DFT results

PET-MAD-S 1.6 (machine-learned potential) gives ordered Si1.5Ge0.5C (#44) a volume of 13.1 Å³/atom.
MACE-MPA-0 (machine-learned potential) predicts that YTaO4 (P21) has a lowest optical phonon at the zone centre (negative if imaginary) of 97.89 cm⁻¹.
r2SCAN predicts that HfTiNbN3 (#63) (remark: doubtful: it includes the strain energy of another functional's geometry) has an energy relative to the I4mm order of 8.917 meV/atom.
HSE03 gives ordered Ga2.5Al0.5N2As (#156) (shear strain of +2.25% between the [0001] and [1-100] directions) a theoretical band gap of 0.00 eV.
rev-vdW-DF2 predicts that B2NAs (#25) has a mean electron effective mass of 0.47 m_e.
PBEsol predicts that hexagonal GdCu5 (-1% [11-20] uniaxial strain) has a lattice constant a of 4.990 Å, a lattice constant c of 4.036 Å, a density of 9.126 g/cm³, a mean distance to the nearest neighbour of 2.538 Å, a shortest distance from Cu to its first shell of neighbours of 2.469 Å and a longest distance from Cu to its first shell of neighbours of 2.495 Å. In experiments on unstrained GdCu5 (P6/mmm), a = 5.01, c = 4.12 Å (diffraction).
PBE gives BaSrIn2O5 (#9) (+1% [100] uniaxial strain) a volume of 16.8 Å³/atom.
PBE+D3 gives wurtzite indium antimonide (+2.4% [1-100] uniaxial strain) a theoretical band gap of 0.00 eV. As measured, unstrained InSb (ZnS type, F-43m) has a band gap of 0.17 eV (298 K).
PBEsol gives Eu3FeO (#221) ((110)-plane biaxial strain: -2%) (remark: doubtful) a density of states within about 0.2 eV of the Fermi level of 2.522 states/eV per atom and a spin polarisation near the Fermi level of 14.64 %.
GLLB-SC predicts that ordered W0.5Mo0.5S2 (#187) has a theoretical band gap of 1.26 eV. Experiment gives W0.5Mo0.5S2 (alloy, P63/mmc) a band gap of 1.4 eV (photoluminescence at ambient conditions).
LDA predicts that ordered SnS0.5Se0.5 (#38) (remark: doubtful: it includes the strain energy of another functional's geometry) has a formation energy of -0.46 eV/atom.
RPBE gives MgZn3S4 (Pm) (-1.2% uniaxial strain along [010]) an energy relative to the unstrained cell of 0.737 meV/atom and a uniaxial stress, positive in tension of -0.795 GPa.
PET-OMat-S (machine-learned potential) predicts that ordered W0.5Mo1.5NiPt (#25) has a shear modulus (Hill average) of 98.97 GPa and a Young's modulus (Hill average) of 262.2 GPa.
LDA gives GeO2 (Fm-3m) (at 6 GPa) a density of 6.746 g/cm³, a mean distance to the nearest neighbour of 2.030 Å and a shortest distance from Ge to another atom of 2.030 Å. In experiments on GeO2 (rutile structure, P42/mnm) at ambient pressure, the density is 6.279 g/cm³ (298 K).
PBE predicts that barium monogermanide (BaGe) (#63) (+2% [001] uniaxial strain) (remark: doubtful) has a mean Fermi velocity of 3.194 10⁵ m/s.
PBE predicts that ordered In0.4Ga0.4Al0.2N (#21) has a volume of 13.1 Å³/atom.
r²SCAN+D4 gives wurtzite InP (P63mc) (-1% uniaxial strain along [0001]) (remark: doubtful) a mean electronic relative permittivity of 9.224. Experiment gives unstrained InP (F-43m) an electronic permittivity of 9.52 (300 K).
PBE predicts that ordered HfGe0.5Si0.5O4 (#82) has a mean electron effective mass of 1.23 m_e.
GFN1-xTB (tight binding) gives Ti2CN (#166) a volume of 9.5 Å³/atom.
PBE gives Ta3Hf2C5 (#12) (at the lattice parameters of Ta3Ti2C5) a theoretical band gap of 0.00 eV.
PBE+U predicts that RbMnFeF6 (#15) has a formation energy of -2.90 eV/atom.
PBEsol predicts that MgAg2 (#71) has a volume of 17.2 Å³/atom.
SCAN predicts that Li2ZnSnS4 (Pmn21) has a hole mass (harmonic mean over directions) of 0.794 m_e.
SCAN gives Ga2AlPAs2 (#156) a formation energy of -0.49 eV/atom.
PBEsol predicts that GaAl2N3 (#156) has a lattice constant a of 3.136 Å, a lattice constant c of 15.17 Å, a density of 4.261 g/cm³ and a mean distance to the nearest neighbour of 1.906 Å.
PET-OMat-S (machine-learned potential) predicts that B2 AuMg (+3.6% strain along the [001] axis, no transverse cell relaxation) has an energy relative to the unstrained cell of 7.071 meV/atom and a uniaxial stress, positive in tension of 3.358 GPa.
PBE predicts that Tl3RuF6 (#225) has a volume of 19.9 Å³/atom.
MACE-MPA-0+D3(BJ) (machine-learned potential) gives HfPtS4 (#10) a bulk modulus of 50 GPa.
PBEsol predicts that rutile nickel fluoride (remark: not the ground state) has a density of 4.898 g/cm³, a mean distance to the nearest neighbour of 1.986 Å, a lattice constant a of 4.619 Å, a lattice constant c of 3.074 Å and a mean distance from the Ni site to its 6 nearest neighbours of 1.995 Å. Experiment gives it a density of 4.72 g/cm³ (pycnometry in benzene) and a = 4.65, c = 3.083 Å (rutile).
r2SCAN predicts that FeCoSi4 (#74) has a density of states within about 0.4 eV of the Fermi level of 0.545 states/eV per atom and an energy relative to the R-3m order of 2.158 meV/atom.
SevenNet-0 (machine-learned potential) gives MnFe2CoB2 (#8) ((001)-plane biaxial strain: +1.6%) an energy relative to the unstrained cell of 4.291 meV/atom and a mean in-plane stress, positive in tension of 4.686 GPa.
PBE gives PdCuSn8 (#21) a density of 7.494 g/cm³, a mean distance to the nearest neighbour of 2.810 Å, a lattice constant c of 6.455 Å and a mean distance from the Pd site to its 8 nearest neighbours of 2.836 Å.